DFT results

Formula, Symmetry, System, Functional, Remark, Result, measured
Mn2RuPtAs2, Pmn21, on the lattice of Mn2RuPtP2, r2SCAN, -, density of states within about 0.4 eV of the Fermi level 0.318 states/eV per atom; spin polarisation near the Fermi level -12.10 %; largest spin moment on one atom 3.337 μB, -
Mn5Pt2Re, Amm2, -, PBE, -, calculated band gap 0.00 eV, -
ordered Mg0.5Zn0.5SnO3, R3, -, mBJ, -, hole mass (harmonic mean over directions) 2.169 m_e, -
AuCuSn, I4/mmm, under biaxial strain of -1.5% in the (110) plane, PBE, -, volume 18.5 Å³ per atom, -
β-AlCo, -, -, rSCAN, -, volume 11.2 Å³ per atom, -
CaI2, Pnnm, -, PBEsol, -, lowest optical phonon at the zone centre (negative if imaginary) 33.30 cm⁻¹; mean electronic relative permittivity 3.989; long-wavelength refractive index (mean over directions) 1.997, CaI2 (P-3m1): refractive index = 1.8 (at 410 nm)
Mo2N, R-3m, under biaxial strain of -0.75% in the (0001) plane, PBEsol, -, density of states within about 0.2 eV of the Fermi level 0.565 states/eV per atom; mean Fermi velocity 4.058 10⁵ m/s, -
Ni2O4Si, Fd-3m, "under biaxial strain of +2.4% in the (111) plane, other dimensions fixed", PBEsol, -, "largest spin moment on one atom 1.560 μB; mean in-plane stress, positive in tension 10.76 GPa", "unstrained Ni2O4Si (Pnma): ordered moment = 2.03 μB (for Ni, 2 K, neutron powder diffraction)"
GdVO4, I41/amd, -1% biaxial strain in the (001) plane, PBE, -, volume 13.9 Å³ per atom, unstrained GdVO4 (I41/amd): volume = 13.63 Å³/atom (diffraction)
Ag2ClF, P4/mmm, -, MS2, doubtful: it includes the strain energy of another functional's geometry, formation energy -0.53 eV per atom, -
SrTi2HfO6, R32, at 1.5 GPa, PBE, -, lattice constant a 5.581 Å; lattice constant c 13.13 Å; density 6.439 g/cm³; mean distance to the nearest neighbour 2.024 Å; shortest distance from Hf to its first shell of neighbours 2.040 Å; longest distance from Hf to its first shell of neighbours 2.040 Å, -
In3AlO6, R3, -1.6% uniaxial strain along [0001], PBE, -, mean transverse strain 0.367 %, -